Within DFT-PBEsol, Cu2PbGeS4 (I-4, No. 82) ((001) biaxial strain, ε = -1.2%) is found to have a calculated E_g^dir of 0.937 eV. In the lab, unstrained Cu2PbGeS4 (P31) shows a smallest direct gap of 1.78 eV (powder, diffuse reflectance).
Within HSE06@PBE, AgSbSeTe (P3m1, No. 156) ((0001) biaxial strain, ε = -2%) (remark: doubtful) is found to have a calculated E_g^dir of 0.896 eV.
In3PAs2 (P3m1) was studied in DFT-HSE06, where its calculated E_g^dir equals 0.432 eV. Experiment gives In3PAs2 (alloy, F-43m) a band gap of 0.7 eV (0 K, transmission edge and photoluminescence).
Within DFT-PBEsol, InGaAlP3 (P3m1) is found to have a calculated E_g^dir of 1.078 eV.
KAgO (I4/mmm) was studied in HSE06@PBE, where its calculated E_g^dir equals 3.002 eV.
Na2PtO3 (Fddd) was studied in LDA (VWN), where its calculated E_g^dir equals 1.475 eV.
Ga4Al2P3As3 (P3m1, No. 156) (uniaxially strained by -1% along [11-20]) was studied in DFT (LDA), where its calculated E_g^dir equals 0.722 eV.
Within DFT (LDA), a two-dimensional crystal of HfZrS4 (strained -1% along both in-plane axes) is found to have a calculated E_g^dir of 0.885 eV.
Within HSE06@PBE, Cd2ZnSeTe2 (Imm2, No. 44) is found to have a calculated E_g^dir of 1.292 eV.
Within DFT-PBEsol, HfZr2GeO8 (Pm, No. 6) is found to have a calculated E_g^dir of 4.101 eV.
SnSSe (Cm, No. 8) (uniaxially strained by +1% along [010]) was studied in HSE06@PBE, where its calculated E_g^dir equals 1.390 eV.
Within HSE06@PBE, alpha-AlH3 (uniaxially strained by +2% along [0001]) is found to have a calculated E_g^dir of 3.165 eV. In experiments on unstrained AlH3 (R-3c), the optical gap is 3.72 eV (powder, UV-vis diffuse reflectance absorption edge).
Within DFT-PBEsol, InGaAl4N6 (Cm, No. 8) (uniaxially strained by -0.75% along [100]) is found to have a calculated E_g^dir of 2.317 eV.
Within DFT-PBE, MgBe2As2 (P-3m1, No. 164) is found to have a calculated E_g^dir of 2.524 eV.
Na2La2Si3O10 (I4/mmm) was studied in B3LYP, where its calculated E_g^dir equals 5.740 eV.
Na2BiSbO6 (R3) was studied in DFT-HSE06, where its calculated E_g^dir equals 1.728 eV.
Within DFT-r2SCAN, rock-salt BaSe (under 2 GPa pressure) is found to have a calculated E_g^dir of 2.497 eV. Measurements on BaSe (NaCl structure, Fm-3m) at ambient pressure find a smallest direct gap of 3.66 eV (2 K, at X).
Ag2Bi2S3Te3 (Cm, No. 8) was studied in DFT-PBE (remark: doubtful: the gap is so narrow that the bands may be crossed or inverted), where its calculated E_g^dir equals 0.315 eV.
GaAlS3 (Cc) (-0.75% biaxial strain in the (001) plane) was studied in DFT-r2SCAN, where its calculated E_g^dir equals 2.799 eV.
Sc8YInN10 (P-1) was studied in DFT-HSE06, where its calculated E_g^dir equals 1.949 eV.
InNbO4 (P-4m2, No. 115) (under 6 GPa pressure) was studied in PBE0@PBE, where its calculated E_g^dir equals 5.120 eV.
GeSi9 (Imm2, No. 44) (strained +2.25% in shear between [100] and [001]) was studied in GFN1-xTB (tight binding), where its calculated E_g^dir equals 0.632 eV.
ZrGe2N4 (R3m, No. 160) (uniaxially strained by +3% along [0001]) was studied in DFT-HSE06, where its calculated E_g^dir equals 1.870 eV.
Ca2HfSnO6 (Amm2, No. 38) was studied in DFT-PBE, where its calculated E_g^dir equals 3.062 eV.